{"compound": "dhcp elemental potassium(101̄0) surface", "space_group": "P6₃/mmc", "system": "12.2 Å thin film", "method": "PBE", "density of states within about 0.2 eV of the Fermi level [states/eV per atom]": 0.801}
{"compound": "cesium tetrabromopalladate", "space_group": "P4/mmm", "system": "Se substitutional on Br, 1 out of 16", "method": "PBEsol", "lattice constant a [Å]": 7.631, "lattice constant c [Å]": 4.891, "mean distance from the doped site to its nearest neighbour [Å]": 2.322, "change in volume per atom [%]": -0.204}
{"compound": "beta-trisilicon tetranitride(0001) surface", "system": "5.8 Å thin film", "observed": "Si3N4 (phase not stated): mean surface energy 1.8 J/m² (powder, clean, not oxidised)", "method": "MACE-MPA-0 (machine-learned potential)", "surface energy [J/m2]": 2.60}
{"compound": "FeCrSi2", "space_group": "P21", "system": "(001) surface, 4.5 Å film", "method": "PBEsol", "net magnetic moment [μB/atom]": 0.63}
{"compound": "L12 PtNi3", "space_group": "Pm-3m", "observed": "a = 3.646 Å (295 K)", "method": "PBE", "lattice constant a [Å]": 3.655, "density [g/cm³]": 12.62, "mean distance to the nearest neighbour [Å]": 2.584, "shortest distance between two atoms [Å]": 2.584}
{"compound": "Ge₁₁Si", "space_group": "P1", "system": "Sb substitutional on Ge (site 7 of 11), 1 out of 22", "method": "PBE", "computed gap between filled and empty levels [eV]": 0.000}
{"compound": "zinc aluminum carbide (ZnAl₃C₃)", "space_group": "R3m", "system": "Cd substitutional on Zn, 25% Cd substitution", "method": "PBEsol", "lattice constant a [Å]": 3.386, "lattice constant c [Å]": 25.20, "mean distance from the doped site to its 4 nearest neighbours [Å]": 2.305, "change in volume per atom [%]": 2.233}
{"compound": "InI", "space_group": "C2/c", "system": "Zn substituting for In, 1 in 14", "method": "PET-MAD-S 1.6 (machine-learned potential)", "substitution energy [eV]": 1.07}
{"compound": "intermetallic Pt₃Au", "space_group": "Pm3̄m", "method": "PBEsol", "density of states within about 0.4 eV of the Fermi level [states/eV per atom]": 1.063, "Drude plasma energy (mean over directions) [eV]": 6.960, "resistivity times mean free path, ρλ (mean over directions) [10⁻¹⁶ Ω m²]": 6.170}
{"compound": "orthorhombic Sb2Se3", "space_group": "Pnma", "system": "sheet, 1 layer", "observed": "Sb2Se3 (orthorhombic, Pbnm setting, Pnma): ionisation energy 5.13 eV ((100) face, XPS valence band edge and secondary electron cut-off)", "method": "PBEsol+D3", "ionization energy [eV]": 5.06}
{"compound": "Ge₂Si₂TaTi(100) surface", "space_group": "C2", "system": "8.5 Å thin film", "method": "PBEsol", "surface energy [J/m2]": 1.90}
{"compound": "yttrium vanadium silicide (YVSi₂)", "space_group": "Pmc2₁", "method": "SevenNet-l3i5 (machine-learned potential)", "lowest optical phonon at the zone centre (negative if imaginary) [cm⁻¹]": 98.96}